First-principles data

r²SCAN+rVV10 predicts that Mo2Te3 (P-1) has a volume of 23.2 Å³/atom. r2SCAN gives CuGa3O6 (Ia-3) a volume of 9.9 Å³/atom. r²SCAN+rVV10 gives ScVAsSe2 (P2/c) a volume of 21.7 Å³/atom. In experiments on HfO2 (P21/c), the volume is 11.53 Å³/atom (diffraction). r²SCAN+rVV10 gives rutile HfO2 (P42/mnm) a volume of 12.5 Å³/atom. r2SCAN predicts that Rb2Au2Sn (Fdd2) has a volume of 34.2 Å³/atom. r²SCAN+U gives CuCo3O4 (I4/mmm) a volume of 9.6 Å³/atom. r²SCAN+rVV10 predicts that Bi2Cu2O5 (Ibam) has a volume of 13.3 Å³/atom. r²SCAN+rVV10 predicts that LaScC2 (P4_2/mmc) has a volume of 17.2 Å³/atom. r²SCAN+rVV10 predicts that magnesium tetraborate (MgB4O7) (P6_122) has a volume of 7.6 Å³/atom. r2SCAN gives Y2TiO5 (C2/m) a volume of 13.0 Å³/atom. r²SCAN+U+rVV10 predicts that Bi2FeO5 (P21) has a volume of 13.5 Å³/atom. r²SCAN+rVV10 predicts that WSbO5 (C2/c) has a volume of 12.6 Å³/atom. r²SCAN+rVV10 predicts that La2NiSnS6 (P21/c) has a volume of 21.5 Å³/atom. r2SCAN gives Mn2FeS3 (I4/mmm) a volume of 16.7 Å³/atom. vdW-DF-cx gives ThNI (P4/nmm) a volume of 25.4 Å³/atom. r²SCAN+rVV10 gives La2ZnNiS5 (Cmc21) a volume of 20.5 Å³/atom. r2SCAN gives CoMnCr2Te6 (P-31m) a volume of 25.3 Å³/atom. r2SCAN predicts that Sc2Ir5BeB2 (P4/mbm) has a volume of 12.7 Å³/atom. r²SCAN+U gives AgCu3MnTeO6 (C2) a volume of 13.6 Å³/atom. r2SCAN gives KMo4O6 (P4/mbm) (spin polarization neglected) a volume of 12.2 Å³/atom. r2SCAN predicts that Mg3Rh2H12 (R3m) has a volume of 8.4 Å³/atom. r2SCAN predicts that Mn2Co12P7 (R-3) has a volume of 11.4 Å³/atom. r2SCAN predicts that Li4AlBO2N2 (Pmmn) has a volume of 10.3 Å³/atom. r2SCAN predicts that W2RuSi3 (P2_1) has a volume of 13.9 Å³/atom. When CaAl2O4 (P21/c) is measured, the volume is 12.76 Å³/atom (diffraction). r2SCAN gives CaAl2O4 (P63) a volume of 12.8 Å³/atom. r2SCAN predicts that KBaNb2O6 (Fm-3m) has a volume of 13.3 Å³/atom. r²SCAN+U gives ScTiRuO6 (P312) a volume of 11.1 Å³/atom. r2SCAN gives HfCu2 (P6_3/mmc) (spin polarization neglected) a volume of 14.5 Å³/atom. r2SCAN gives Y3B (I4/mmm) a volume of 27.1 Å³/atom. r2SCAN gives Au2TaF3 (R-3m) a volume of 20.6 Å³/atom. r²SCAN+rVV10 predicts that Ni4Sb5Te9 (C2/m) (spin polarization neglected) has a volume of 25.3 Å³/atom. r²SCAN+rVV10 gives CuGe2Sb2 (P3) a volume of 23.9 Å³/atom.